Al₁₃Os₄ [C2/m], uniaxial strain ε = +1.5% along [100] | PET-OMat-S (machine-learned potential) | volume 16 Å^3/atom
Tl3GeF7 [P4/mbm], -1.6% biaxial strain in the (001) plane | PET-MAD-S 1.6 (machine-learned potential) | volume 17 Å^3/atom
TaCo₃ [R-3m], ε_biax = +2.4% in the (0001) plane | DFT-PBEsol | volume 12 Å^3/atom [lab value: unstrained TaCo3 (R-3m): volume = 12.21 Å³/atom (diffraction)]
velikite (Cu₂HgSnS₄) | SevenNet-0 (machine-learned potential) | volume 22 Å^3/atom
RuCoPtSi₆ [P3m1] | PET-MAD-S 1.6 (machine-learned potential) | volume 14 Å^3/atom
GaAlN₂ [I-42d] | PET-MAD-S 1.6 (machine-learned potential) | volume 11 Å^3/atom
RuIrO₄ [Cmmm], ε_biax = -2.25% in the (100) plane | DFT-r2SCAN | volume 10 Å^3/atom
ZnIn₂SnO₆ [P-6m2] | DFT-PBE | volume 13 Å^3/atom
SnAlAsSe [P4/mmm] | DFT-PBEsol | volume 22 Å^3/atom
In₃GaTe₂Se₂ [F222], uniaxial strain ε = +2% along [001] | DFT-r2SCAN | volume 30 Å^3/atom
ZrSnS₄ [P-3m1] | DFT (LDA) | volume 21 Å^3/atom
Ba₂TiOF₆ [Cc], uniaxial strain ε = +3% along [010] | PET-OMat-S (machine-learned potential) | volume 16 Å^3/atom [lab value: unstrained Ba2TiOF6 (Cc): volume = 15.49 Å³/atom (diffraction)]